First-principles data

crystal & symmetry & system & theory & remark & result & expt. \\
\hline
CoPtNi3Al3 & P4mm & - & WC & - & mean density of states in a window of roughly ±0.2 eV centred on E$_{F}$ 0.616 states/eV per atom & - \\
NbTiSr$_{2}$O$_{6}$ & C2/m & - & BLYP & - & V/N 13.2 Å3/atom & - \\
GaTlSSe & P3m1 & - & rev-vdW-DF2 & - & V/N 26.0 Å3/atom & - \\
Zn$_{6}$NbZr & Cmmm & Cmmm site ordering & HISS & - & calculated electronic band gap 0.00 eV & - \\
ZrCu$_{2}$Cs$_{2}$Te$_{4}$ & P1 & - & DFT (PBEsol) & doubtful: the gap is so narrow that the bands may be inverted & effective mass of electrons 1.53 m₀ & - \\
CrNb$_{3}$N$_{3}$ & Immm & - & hybrid DFT (HSE06) & - & calculated electronic band gap 0.00 eV & - \\
TiNi$_{5}$Co & I4mm & - & DFT (PBEsol) & - & calculated electronic band gap 0.00 eV & - \\
ZnPt$_{3}$V$_{2}$ & P4/mmm & - & rev-vdW-DF2 & - & calculated electronic band gap 0.00 eV & - \\
trilithium tantalate & Pmn2$_{1}$ & at 7.5 GPa & hybrid DFT (HSE06) & - & calculated minimum vertical band gap 5.664 eV & Li3TaO4 (alloy, Fm-3m) at ambient pressure: smallest direct gap = 4.95 eV (diffuse reflectance) \\
Ag$_{6}$AsPSe$_{8}$ & Pm & - & hybrid DFT (HSE06) & doubtful: the cells may differ in a second way, such as a distortion that only some of them made, so their differences needn't come from the stated change & calculated minimum vertical band gap 1.196 eV & - \\
C2H6Hg2O6Se2 & C2/c & at 6 GPa & DFT-LDA & - & calculated electronic band gap 2.13 eV & - \\
Pb$_{5}$Sn$_{3}$O$_{8}$ & Cm & - & DFT (PBEsol) & - & ΔE$_{f}$ -1.22 eV/atom & - \\